Compound & Space group & Method & Result & expt. \\
\hline
CsLiSO4 & Pnma, no. 62 & B3LYP & cell parameter a 9.002 Å; lattice parameter b 5.505 Å; cell parameter along the c axis 9.638 Å & a = 8.809, b = 5.449, c = 9.444 Å (diffraction, on the paper's own axes) \\
Cs4Ge(P2Se6)2 & Pca21, no. 29 & rev-vdW-DF2 & formation energy from the elements -0.6 eV per atom & - \\
α-As & - & vdW-DF3-opt2 & cell parameter a 3.803 Å; cell parameter along the c axis 10.539 Å & a = 3.76, c = 10.55 Å (α (A7), hexagonal axes) \\
karrooite (MgTi2O5) & Cmcm & r2SCAN & cell parameter a 3.736 Å; lattice parameter b 9.741 Å; cell parameter along the c axis 10.039 Å & a = 3.745, b = 9.749, c = 9.991 Å (powder XRD, on the paper's own axes) \\
Zn3P2S8 & P-4n2, no. 118 & HSE06+D3 & calculated bandgap energy 3.4 eV & band gap 3.12 eV (optical) \\
VCl3 & R-3, no. 148 & r2SCAN & cell volume per atom 24 Å^3/atom & volume 22.62 Å³/atom (diffraction) \\
AlI3 & P21/c, no. 14 & MS2 & formation energy from the elements -0.7 eV per atom & formation enthalpy -315 kJ/mol (298 K) \\
PbFeO(BO3) & Pnma, no. 62 & MS2 & bulk modulus B 85 GPa & - \\